Calculated properties

According to ωB97X, SrAl<sub>2</sub>Te<sub>4</sub> in I422 (biaxial ε<sub>∥</sub> = -0.75%, (001) plane) has a calculated lowest direct bandgap of 6.598 eV.
According to HSE06, KScTe2 in P63/mmc has a calculated lowest direct bandgap of 2.283 eV and a hole effective mass m<sub>h</sub>* harmonically averaged over directions of 0.344 m_0.
According to DD-r2SCANH, Li<sub>2</sub>PbGeS<sub>4</sub> in I-42m ([001] axis strained uniaxially by -1.2%) has a calculated lowest direct bandgap of 3.503 eV.
At the GW (G₀W₀@HSE06) level, hexagonal GaS ([1-100]–[0001] shear strain: +1.2%) shows a calculated lowest direct bandgap of 3.436 eV. When unstrained GaS (P63/mmc) is measured, the smallest direct gap is 2.92 eV (modulated reflectance at room temperature).